Calculated properties

Al3Cu5 [#10] by DFT (LDA) (remark: doubtful: it includes the strain energy of another functional's geometry) → energy of formation -0.2 eV/atom
Y2MnFePb2 [P-4m2] by DFT-PBEsol → volume 23 Å³/atom
GaAlPSb [#160] by DFT-PBE → volume 25 Å³/atom
Al3P2As [#21] by DFT-PBEsol → density 2.837 g/cm³, mean distance to the nearest neighbour 2.387 Å, lattice constant a 5.540 Å, lattice constant b 16.61 Å, lattice constant c 5.540 Å
Ag3Cu3Sn2 [#6], +4.5% shear, axes [010] and [100] by WC → calculated band gap 0.0 eV
BaAl2HfO6 [P4/mmm] by DFT-r2SCAN → volume 10 Å³/atom
Cu2NiIn [#216] by DFT-r2SCAN → energy of formation 0.0 eV/atom
EuTe [#225] by WC → net moment 3.5 μB/atom
Na5LiSe6 [#189], +1.6% strain along [001], no Poisson relaxation by DFT-PBEsol → density of states within about 0.4 eV of the Fermi level 0.280 states/eV per atom, energy relative to the unstrained cell 0.801 meV/atom, uniaxial stress, positive in tension 0.710 GPa
NbW3Se8 [Pmm2], -3% uniaxial strain along [100], other dimensions held by optB88-vdW → density of states within about 0.4 eV of the Fermi level 0.272 states/eV per atom
PtCu [P4/mmm], at 6 GPa by MEAM (force field) (remark: without LO-TO splitting) → top optical phonon 207 cm-1
W4N3 [#139] by SevenNet-0 (machine-learned potential) → energy of formation -0.1 eV/atom
PbSb2Te4 [#166], (0001) plane strained biaxially by +1.5% by LAK → calculated smallest direct gap 0.452 eV
Fe2CSe [Pmc21], on the lattice of Fe2CTe by DFT-PBE → calculated band gap 0.0 eV
MgSn3O4 [#25], at 4.5 GPa by revTPSS (remark: doubtful: the gap is so narrow that the bands may be crossed or inverted) → calculated smallest direct gap 1.532 eV
Al7P4As3 [R3m], R3m order with 29% unlike pairs by PET-OMAD-S (machine-learned potential) → volume 21 Å³/atom
wurtzite AlSb, (0001) in-plane biaxial strain of +2.4%, no out-of-plane cell relaxation by DFT-PBE → calculated band gap 0.7 eV; vs measured: unstrained AlSb (F-43m): band gap = 1.68 eV (27 K)
NiCu3 [#65], (100) plane strained biaxially by -2.4% by DFT-r2SCAN → calculated band gap 0.0 eV; vs measured: unstrained Cu0.75Ni0.25 (alloy, Fm-3m): band gap = 0 eV (metallic, no gap)
SnSi5Ge6 [#8], +2.4% strain along [100], no Poisson relaxation by DFT-PBE → mean distance to the nearest neighbour 2.461 Å, shortest distance from Sn to its first shell of neighbours 2.608 Å, longest distance from Sn to its first shell of neighbours 2.682 Å
CrGaS2Br2, two-dimensional crystal by DFT-HSE06 → calculated band gap 1.8 eV
CrSi2 [#181], uniaxial strain ∥ [0001]: -1.2% by DFT-r2SCAN → hole mass (harmonic mean over directions) 1.133 m_e, energy relative to the unstrained cell 2.179 meV/atom, uniaxial stress, positive in tension -5.101 GPa; vs measured: unstrained CrSi2 (C40, P6222): hole mass = 5 m_e (density-of-states, approximate)
zinc-blende ZnS [F-43m], +1.5% biaxial strain in the (001) plane by Stillinger-Weber (force field) → volume 20 Å³/atom; vs measured: unstrained ZnS (F-43m): volume = 19.78 Å³/atom (diffraction)
CrZrO3 [#62] by HSEsol (remark: not the ground state) → largest spin moment on one atom 3.708 μB
YAg3Si2 [#191] by MACE-MPA-0 (machine-learned potential) (remark: without LO-TO splitting) → top optical phonon 247 cm-1